Computed values

perovskite SmScO3 by HSE06 (remark: 4f levels left out) => computed direct band gap 6.23 eV, bandgap calculated with spin–orbit coupling (SOC) 6.21 eV; vs lab value: SmScO3 (Pnma): band gap 5.55 eV (film, ellipsometry)
CsTa24Si6Te24 (P4/m) by r2SCAN+rVV10 => modulus of elasticity in shear 13 GPa, Young's modulus of elasticity 34 GPa
La2IrI2 (P-3m1) by r2SCAN => cell volume per atom 36.1 Å³ per atom
ScRhO3 (R3c) by HSE06 => cell volume per atom 11.0 Å³ per atom